We ran r²SCAN on Co$_{2}$LaLiO$_{5}$ [P2$_{1}$/m] and found that its V/N is 10.6 A^3/atom.
Experimentally, MgTe (P63mc) has a volume of 33.00 Å³/atom (diffraction). When NiAs-type MgTe [P6$_{3}$/mmc] is calculated with r²SCAN, the V/N is 26.2 A^3/atom.
When Cr$_{2}$TaC$_{2}$As [P6$_{3}$/mmc] is calculated with r²SCAN, the V/N is 11.7 A^3/atom.
We ran r²SCAN+U on Ta$_{2}$Mn$_{2}$Cu$_{3}$O$_{12}$ [Pn$\bar{3}$] and found that its V/N is 10.4 A^3/atom.
When ThBaS$_{3}$ [Pnma] is calculated with r²SCAN, the V/N is 27.6 A^3/atom.
We ran HSE on Gd$_{7}$TaV$_{7}$O$_{32}$B [Cm] and found that its V/N is 13.4 A^3/atom.
We ran r²SCAN+rVV10 on MnZn$_{2}$CdN$_{16}$H$_{32}$Cl$_{8}$ [P2/m] and found that its V/N is 9.5 A^3/atom.
When Sc$_{2}$TeS$_{2}$ [R$\bar{3}$m] is calculated with r²SCAN, the V/N is 25.4 A^3/atom.
When CuVO2 [C2/m] is calculated with r²SCAN+U, the V/N is 11.3 A^3/atom.
When ThCuTlSeS$_{2}$ [Cmcm] is calculated with r²SCAN, the V/N is 26.6 A^3/atom.
We ran r²SCAN on Nb$_{18}$TiRb$_{4}$O$_{49}$ [Immm] and found that its V/N is 15.2 A^3/atom.
When Pb$_{2}$Pt$_{9}$Ta [P$\bar{3}$m1] is calculated with revTPSS, the V/N is 16.4 A^3/atom.
When TcW$_{7}$AgSr$_{23}$O$_{48}$ [P$\bar{1}$] is calculated with r²SCANh, the V/N is 14.6 A^3/atom.
We ran HSE06+D3 on Al$_{3}$TlP$_{4}$S$_{16}$ [P$\bar{4}$] and found that its V/N is 21.8 A^3/atom.
We ran r²SCAN on Ta3Au2C2H2 [R-3m] and found that its V/N is 11.5 A^3/atom.
When RhCd$_{8}$Hg$_{2}$MgS$_{12}$ [P1] is calculated with r²SCAN+rVV10, the V/N is 24.5 A^3/atom.